First-principles data

crystal	symmetry	case	method	atomic volume [Å³ per atom]	observed
La2AlSi3	Imm2, no. 44	-	r2SCAN+rVV10	22.2	-
Rb4WRe2O12	P-3	-	DFT (r2SCAN)	19.6	-
ScGa3O6	Pna21	-	DFT (r2SCAN)	10.8	-
BaTaS3	P63/mmc, no. 194	-	r2SCAN+rVV10	23.2	volume 23.31 Å³/atom (diffraction)
WNiSiP	P63mc, no. 186	-	DFT-PBE	13.8	-
SrZn5	P6/mmm	-	DFT (r2SCAN)	18.2	SrZn5 (Pnma): volume 19.59 Å³/atom (diffraction)
Li4AuN	R-3m, no. 166	-	r2SCAN+rVV10	13.0	-
Ra3Ga3NbSi2O14	P1, no. 1	-	DFT (r2SCAN)	14.8	-
AgInTe	Pnma	-	DFT (r2SCAN)	27.9	-
TiAu4	I4/m, no. 87	-	DFT (r2SCAN)	17.0	-
Ti2RhSb3	P-4m2, no. 115	-	DFT (r2SCAN)	19.9	-
Mg2C2AsN3	C2, no. 5	-	optB86b-vdW	19.5	-
La3Ni2Ge3	R-3m, no. 166	-	DFT (r2SCAN)	23.5	-
Ni2PdB	Pnma	no spin	DFT (r2SCAN)	10.3	-
KAgTe	P4/nmm, no. 129	-	r2SCAN+rVV10	29.7	-
Na2SrCdBi2	Pmc21, no. 26	-	DFT (r2SCAN)	31.3	-
ordered Na0.5Li0.5Bi	Fm-3m, no. 225	-	r2SCAN+rVV10	25.2	-
Mo4C3	P-6m2, no. 187	-	DFT (r2SCAN)	11.6	-
RhPtBe2	P4/mmm, no. 123	-	DFT (r2SCAN)	10.9	-
Mg3TeO6	R-3, no. 148	-	DFT (r2SCAN)	11.0	-
LiGe2N3	Cmc21, no. 36	-	DFT (r2SCAN)	11.1	-
Ba2CaCu2AuO7	Pmmm, no. 47	-	r2SCAN+rVV10	13.5	-
K2NiSe2	Immm	-	r2SCAN+rVV10	25.0	-
LiSi2As3	Cc, no. 9	-	DFT (r2SCAN)	21.4	-